Compound  Space group  Method  Result  lab value
Al₂InP₃  Imm2, no. 44  DFT (r2SCAN)  density 3.286 g/cm³; mean distance to the nearest neighbour 2.392 Å; lattice constant a 3.962 Å; lattice constant b 11.89 Å; lattice constant c 5.614 Å; mean distance from the P site to its 4 nearest neighbours 2.431 Å  -
cesium hexafluoroplatinate(IV) (Cs₂PtF₆)  P3̄m1, no. 164  DFT (PBEsol)  density 5.765 g/cm³; mean distance to the nearest neighbour 2.214 Å; lattice constant a 6.180 Å; lattice constant c 5.006 Å; mean distance from the Cs site to its 12 nearest neighbours 3.140 Å  a = 6.225, c = 5.018 Å (298 K, powder X-ray diffraction)